{"formula": "trigonal Y3Sc2GaN6", "sg": "P3m1, no. 156", "xc": "r²SCAN", "computed minimum direct band gap [eV]": 1.324}
{"formula": "orthorhombic Ga3AsSb2", "sg": "Imm2, no. 44", "xc": "HSE06", "computed minimum direct band gap [eV]": 0.757}
{"formula": "hexagonal GaBNAs", "sg": "P-6m2, no. 187", "case": "-0.5% equibiaxial strain in (0001)", "xc": "evGW@r2SCAN", "computed minimum direct band gap [eV]": 0.592}
{"formula": "rhombohedral NaSbTe2", "sg": "R-3m, no. 166", "xc": "GW (G0W0 from r2SCAN)", "computed minimum direct band gap [eV]": 1.574, "measured": "NaSbTe2 (alloy, Fm-3m): band gap 0.47 eV"}
{"formula": "double perovskite Ba2MgWO6", "sg": "Fm-3m", "xc": "HSE06", "computed minimum direct band gap [eV]": 4.387}
{"formula": "triclinic PdO2F2", "sg": "P-1, no. 2", "xc": "evGW@r2SCAN", "computed minimum direct band gap [eV]": 3.155}
{"formula": "triclinic SnC2N2Te2", "sg": "P-1, no. 2", "xc": "r2SCAN+rVV10", "computed minimum direct band gap [eV]": 2.000}
{"formula": "monoclinic AlSiTe3", "sg": "C2/m, no. 12", "case": "+1.5% equibiaxial strain in (001)", "xc": "evGW@r2SCAN", "computed minimum direct band gap [eV]": 2.065}
{"formula": "cubic Na3SbS4", "sg": "P-43m, no. 215", "xc": "HSE06", "computed minimum direct band gap [eV]": 2.881, "orientationally averaged effective hole mass (harmonic average) [mₑ]": 2.557, "GH [GPa]": 7.58, "VRH Young's modulus [GPa]": 20.58, "elastic modulus C11 [GPa]": 32.11, "elastic modulus C12 [GPa]": 19.98}
{"formula": "hexagonal WTe2", "sg": "P-6m2, no. 187", "xc": "TPSS", "computed minimum direct band gap [eV]": 1.000}
{"formula": "rhombohedral InAl4P3As2", "sg": "R3m, no. 160", "case": "pressure: 4.5 GPa", "xc": "LDA", "computed minimum direct band gap [eV]": 1.875}
{"formula": "monoclinic Cu2HgCl2Br2", "sg": "C2, no. 5", "xc": "HSE06", "computed minimum direct band gap [eV]": 1.706}